RbLaI2Br2 (space group R-3m)
functional: r2SCAN meta-GGA
total magnetic moment per atom: 0.0 μB/atom

Au2MnAl (space group Pmma, orthorhombic)
functional: r2SCAN meta-GGA
average volume per atom: 16 Å³/atom

UPS (space group P4/nmm, tetragonal)
functional: DFT (PBE)
largest site-resolved magnetic moment: 1.84 μ_B
saturation magnetisation μ_0M_s: 0.44 T
absolute value of the spin polarization at EF: 82 %
energy by which FM order is favored over the best competing order: 4 meV per magnetic atom
experiment: ordered moment = 1.6 μB (ZrSiS type, for U), saturation moment per atom = 0.3433 μB (single crystal, 20 K, vibrating-sample magnetometry)

AgTiF6 (space group P-1)
functional: r2SCAN+U
largest site-resolved magnetic moment: 0.62 μ_B
saturation magnetisation μ_0M_s: 0.00 T
energy by which FM order is favored over the best competing order: -5 meV per magnetic atom

Ba3MgNb2O9 (space group P-3m1, trigonal)
functional: DFT (PBE)
average volume per atom: 14 Å³/atom
experiment: volume = 13.64 Å³/atom (diffraction)

MoSBr (space group F-43m, cubic)
functional: an optimally tuned hybrid (PBE-based)
tuned short-range exact-exchange mixing parameter: 14.2 %
quadratic spread of the Wannier function used to tune the functional: 6.62 Å²

CsFeTiO4 (space group P321, trigonal), transition: Néel
functional: r2SCAN+U fit to orders
paramagnetic Curie temperature θp by total-energy mapping of magnetic orders: -1241 K
magnon bandwidth from energy mapping: 122 meV
spin-wave velocity vsw from exchange constants fitted to different magnetic orders: 43.3 km/s

K3Mn2AuO4 (space group P4/mmm), double counting: following, kelvin: 600
functional: PBEsol+DMFT at 600 K
share of the density of states projected onto magnetic ions at the poorer edge of that gap: 0.0 %